Simulation summary

Crystal, Space group, Case, Functional, Remark, Result, lab value
monoclinic Sr2Ca4Te3Se3, C2/m, -, WC, doubtful, conduction-band effective mass 0.37 m_0, -
Pb4SSe2Te, R3m, -1.5% biaxial strain in the (11-20) plane, GFN1-xTB (tight binding), -, lowest optical phonon frequency at Γ (imaginary shown as negative) -36.04 1/cm, -
scheelite-type YVO4, -, "uniaxial strain ∥ [001]: +2%, transverse dimensions constant", PBEsol, -, E(ε) − E(0) 3.040 meV atom⁻¹; stress along the uniaxial loading direction (positive for tension) 4.075 GPa, -
cubic BaTiF6, Fm-3m, -, HSEsol, -, computed minimum vertical band gap 7.377 eV; G_Hill 16.25 GPa; E_VRH 43.70 GPa; elastic stiffness c11 118.5 GPa; elastic stiffness c12 10.86 GPa; elastic stiffness c44 5.06 GPa, -
Ga3AlNAs3, Pm, "+1% biaxial strain in the (001) plane, other dimensions held", MACE-MPA-0+D3(BJ) (machine-learned potential), without LO-TO splitting, top zone-centre optical mode 428 1/cm, -
tetragonal MnCo5Pt2, I4/mmm, -, r2SCAN, -, Poisson's ratio (Voigt–Reuss–Hill average) 0.289; aggregate compressional wave velocity VP 5.139 km s⁻¹; transverse sound velocity vt of the polycrystalline aggregate 2.798 km s⁻¹; Debye temperature from elastic wave velocities 399.3 K, -
tetragonal YRuRh2C, P4/mmm, -, r2SCAN+D3(BJ)-ATM, -, average volume per atom 14 Å3/atom, -
Hf2ZrGa3, Cmmm, +2.25% biaxial strain in the (001) plane, HSE06, -, computed band-gap energy 0.0 eV, -
Y3Hg2Ga, P4/mmm, on the lattice of Y3Au2Ga, r2SCAN+D3(BJ), -, density of states N(E) averaged over approximately EF ± 0.2 eV 0.734 states/eV per atom, -
tetragonal Ca3ZnSn2, P4/mmm, -, r2SCAN, -, "density of states N(E) averaged over approximately EF ± 0.2 eV 0.381 states/eV per atom; ħω_p (directional average) 5.083 eV; in-plane Drude plasma frequency 6.017 eV; Drude ħω_p (c-axis component) 2.257 eV; bulk resistivity × MFP, directional mean 17.35 10⁻¹⁶ Ω m²; ρ0λ within the basal plane 12.80 10⁻¹⁶ Ω m²", -
hexagonal FrScSe2, P6_3/mmc, -, PBEsol, -, G_Hill 25.13 GPa; E_VRH 62.98 GPa; elastic stiffness c11 70.68 GPa; elastic stiffness c12 25.63 GPa; elastic stiffness c13 25.01 GPa, -
cubic Y2CuIn, Fm-3m, -, LDA, -, density of states N(E) averaged over approximately EF ± 0.2 eV 0.914 states/eV per atom; mean Fermi velocity ⟨vF⟩ 2.015 10⁵ m/s; G_Hill 29.71 GPa; E_VRH 78.96 GPa; elastic stiffness c11 103.6 GPa; elastic stiffness c12 63.65 GPa, -
Al2B5N6P, R3m, +3% biaxial strain in the (0001) plane, r2SCAN, -, lattice strain perpendicular to the (0001) planes -0.782 %, -
WMoPt2, Pmmm, -, r2SCAN, -, average volume per atom 15 Å3/atom, -
trigonal ordered Sn0.125Ge0.75Si0.125, P3m1, -, PBEsol, -, "lowest optical phonon frequency at Γ (imaginary shown as negative) 41.57 1/cm; directionally averaged lattice thermal conductivity κL at room temperature 23.37 W/m-K; κ_lat ⊥ c at room temperature 26.91 W/m-K; lattice thermal conductivity parallel to c (300 K) 16.29 W/m-K; mean phonon thermal conductivity κph at room temperature, excluding phonon-isotope scattering 25.81 W/m-K", -
triclinic ordered GeAl0.5Ga1.5O4, P1, -, r2SCAN, -, average volume per atom 14 Å3/atom, -
orthorhombic HfAl5, Cmmm, -, PET-MAD-S 1.6 (machine-learned potential), -, average volume per atom 17 Å3/atom, -
tetragonal As2CuO4, P4/ncc, -, HISS, not the ground state, maximum atom-resolved spin moment 0.749 μB, -
rhombohedral Nb2V3Fe, R-3m, -, HSE06, -, formation energy per atom 0.0 eV per atom, -
cubic HfScTa4, F-43m, -, PET-OMat-S (machine-learned potential), -, average volume per atom 20 Å3/atom, -
cubic BaFeO3, -, +1.2% equibiaxial strain in (111), HSE06, -, lowest optical phonon frequency at Γ (imaginary shown as negative) 76.59 1/cm, -
tetragonal Ga3P2Sb, P-4m2, lattice fixed to that of Al3P2Sb, PET-MAD-S 1.6+D3(BJ) (machine-learned potential), without LO-TO splitting, top zone-centre optical mode 367 1/cm, "Ga3P2Sb (alloy, F-43m): highest zone-centre phonon 335 cm⁻¹ (film, Raman scattering)"
monoclinic ordered In0.5Al0.5Te, Cm, -, HSE06, -, computed minimum vertical band gap 0.792 eV, -
tetragonal Zn5InTe, P4/mmm, -, r2SCAN, -, crystal density 6.939 g/cm³; average nearest-neighbor distance ⟨dNN⟩ 2.870 angstrom; a-axis lattice constant 4.072 angstrom; lattice constant c 8.218 angstrom; first-shell ⟨d⟩ at the Zn site 2.877 angstrom, -